First-principles data

Q: What does WC give for Mg3ZnO4 in I4/mmm?
A: The calculated smallest direct gap is 3.321 eV.

Q: What does HSE06 hybrid DFT give for a (0001)-oriented beta-silicon nitride surface (t$_{film}$ = 7.3 Å)?
A: The calculated smallest direct gap is 3.257 eV.
In experiments on bulk Si3N4 (cubic spinel, Fd-3m), the band gap is 4.8 eV (powder, soft X-ray absorption and emission spectroscopy).

Task: estimate the DFT-LDA result for beta-magnesium chloride in P-3m1, no. 164.
Answer: calculated smallest direct gap 4.759 eV
In experiments on MgCl2 (R-3m), the band gap is 9.2 eV.

Task: estimate the HSE06@PBE result for a (110)-oriented cristobalite-like germanium diselenide surface in I-42d, no. 122 (t$_{film}$ = 14.3 Å).
Answer: calculated smallest direct gap 2.316 eV
Measurements on bulk GeSe2 (P21/c) find a band gap of 2.5 eV (crystalline).

Q: What does r²SCAN0 give for Pb$_{4}$S$_{2}$SeTe in R3m, no. 160?
A: The calculated smallest direct gap is 1.720 eV.

Task: estimate the HSE06 hybrid DFT result for a (010)-oriented Si$_{2}$GeN$_{4}$ surface in P2$_{1}$/m, no. 11 (t$_{film}$ = 7.4 Å).
Answer: calculated smallest direct gap 2.297 eV

Q: What does HSE03 give for a (010)-oriented AlGa$_{2}$B$_{3}$N$_{6}$ surface in Cm, no. 8 (t$_{film}$ = 8.6 Å) (remark: doubtful: the cells may differ in a second way, such as a distortion that only some of them made, so their differences needn't come from the stated change)?
A: The calculated smallest direct gap is 3.342 eV.

Task: estimate the DFT (PBEsol) result for the (100) surface of Mg4ZnO5 in C2/m (4.3 Å film).
Answer: calculated smallest direct gap 0.615 eV

Q: What does DFT (PBEsol) give for a two-dimensional (2D) nanosheet of Bi$_{2}$Te$_{2}$S in R3m, no. 160 (3-layer stack) (remark: doubtful: the gap is so narrow that the bands may be crossed or inverted)?
A: The calculated smallest direct gap is 0.069 eV.
As measured, bulk Bi2Te2S (R-3m) has a band gap of 0.22 eV (polycrystal, from the Seebeck coefficient against temperature).

Task: estimate the r²SCAN+D3(BJ) result for a sheet of GaS in R3m (1 layer).
Answer: calculated smallest direct gap 3.287 eV
When bulk GaS (hexagonal, P63/mmc) is measured, the smallest direct gap is 3.05 eV.

Q: What does DFT (PBEsol) give for a (11-20)-oriented CdHgZnTe$_{3}$ surface in P3m1, no. 156 (t$_{film}$ = 4.5 Å)?
A: The calculated smallest direct gap is 1.829 eV.

Task: estimate the PW91 result for RbAgHfTe$_{3}$ in P2$_{1}$/m, no. 11.
Answer: calculated smallest direct gap 0.234 eV

Q: What does DFT-LDA give for a (010)-oriented ordered Mg$_{0.5}$Zn$_{0.5}$O surface in Cm, no. 8 (t$_{film}$ = 8.1 Å)?
A: The calculated smallest direct gap is 2.107 eV.
When Mg0.5Zn0.5O (alloy, P63mc) is measured, the band gap is 4.5 eV (film).

Task: estimate the HSE06 hybrid DFT result for a (110)-oriented zincblende cadmium telluride surface (t$_{film}$ = 9.3 Å).
Answer: calculated smallest direct gap 2.122 eV
As measured, bulk CdTe (F-43m) has a band gap of 1.44 eV (298 K).

Q: What does DFT-LDA give for a sheet of ZrTiS6 in Pm (2 layers)?
A: The calculated smallest direct gap is 0.321 eV.

Task: estimate the DFT-LDA result for a two-dimensional (2D) nanosheet of InGaSeTe in R3m, no. 160 (number of layers: 1).
Answer: calculated smallest direct gap 0.283 eV

Q: What does DFT (PBE) give for ordered Hf$_{0.5}$Ti$_{0.5}$O$_{2}$ in Pmma, no. 51?
A: The calculated smallest direct gap is 2.271 eV.

Q: What does LAK give for In2SeS in C2/m?
A: The calculated smallest direct gap is 1.385 eV.

Task: estimate the DFT (PBE) result for the (110) surface of tetragonal SiS2 in I-42d (9.5 Å film).
Answer: calculated smallest direct gap 2.435 eV

Task: estimate the rVV10 result for a sheet of alpha-GeSe in Pnma (1 layer).
Answer: calculated smallest direct gap 1.226 eV
Measurements on GeSe (Pnma) find a smallest direct gap of 1.52 eV (nanostructure, 4 layers, diffuse reflectance).

Task: estimate the rev-vdW-DF2 result for a two-dimensional (2D) nanosheet of boron nitride (BN) in P-6m2, no. 187 (number of layers: 1).
Answer: calculated smallest direct gap 4.723 eV
In experiments on BN (hexagonal (layered), P63/mmc), the smallest direct gap is 6.42 eV (film, 300 K, photocurrent excitation spectroscopy).

Task: estimate the r²SCAN+rVV10 result for the (010) surface of copper germanium selenide (Cu$_{2}$GeSe$_{3}$) in Cc, no. 9 (t$_{film}$ = 11.9 Å).
Answer: calculated smallest direct gap 0.307 eV
In the lab, bulk Cu2GeSe3 (Cc) shows a band gap of 0.81 eV (300 K, optical absorption edge).

Task: estimate the WC result for a two-dimensional (2D) nanosheet of Ge$_{4}$H (outermost H replaced by F).
Answer: calculated smallest direct gap 0.189 eV

Task: estimate the PBE+D3(BJ) result for a two-dimensional (2D) nanosheet of BiSbGa$_{2}$Te$_{6}$ in Pm, no. 6 (number of layers: 1).
Answer: calculated smallest direct gap 0.504 eV